Sc2AlN3 (space group Immm), at 2 GPa; DFT-r2SCAN; atomic volume 10.4 Å³/atom
YAlGe (space group P-62m); PET-OMat-S (machine-learned potential); atomic volume 20.6 Å³/atom; vs experiment: YAlGe (Cmcm): volume = 20.31 Å³/atom (diffraction)
ZnCd2S2Te (space group Cm); DFT-PBEsol; atomic volume 25.4 Å³/atom
PInO₃ (space group Cmc2₁, No. 36); MACE-MPA-0+D3(BJ) (machine-learned potential); atomic volume 13.8 Å³/atom
Au₂Cu₃ (space group I4/mmm, No. 139), at p = 6 GPa; DFT-r2SCAN; atomic volume 13.4 Å³/atom
RuIrO₄ (space group Cmmm, No. 65); PET-OMat-S (machine-learned potential); atomic volume 10.8 Å³/atom
LaRuCuB2 (space group I-4m2); DFT-PBEsol; atomic volume 14.2 Å³/atom
CrCuSi₂Te₆ (space group R3, No. 146); DFT (LDA) (remark: doubtful: it relaxed to a cell whose proportions differ from the given one's by over 8%); atomic volume 24.6 Å³/atom
YZnNS (space group R-3m); DFT (LDA); atomic volume 16.4 Å³/atom
AuAsS (space group Cm, No. 8); rVV10; atomic volume 22.0 Å³/atom
Na₃TeO₃F₃ (space group R3, No. 146); DFT-HSE06; atomic volume 13.6 Å³/atom
SrMgZrPt₂ (space group I4̄m2, No. 119); vdW-DF2; atomic volume 24.7 Å³/atom
ordered Cs₂RbP₀.₅As₀.₅ (space group P6̄m2, No. 187); DFT-r2SCAN; atomic volume 45.2 Å³/atom
ordered Ta₀.₅Nb₀.₅WMo₄ (space group P1̄, No. 2); DFT-r2SCAN; atomic volume 16.0 Å³/atom
ordered AlP₀.₄As₀.₂Sb₀.₄ (space group R3m, No. 160), ε_biax = -3% in the (0001) plane; DFT-PBEsol; atomic volume 23.2 Å³/atom
Zr2N2Te (space group P63/mmc); DFT-r2SCAN; atomic volume 16.7 Å³/atom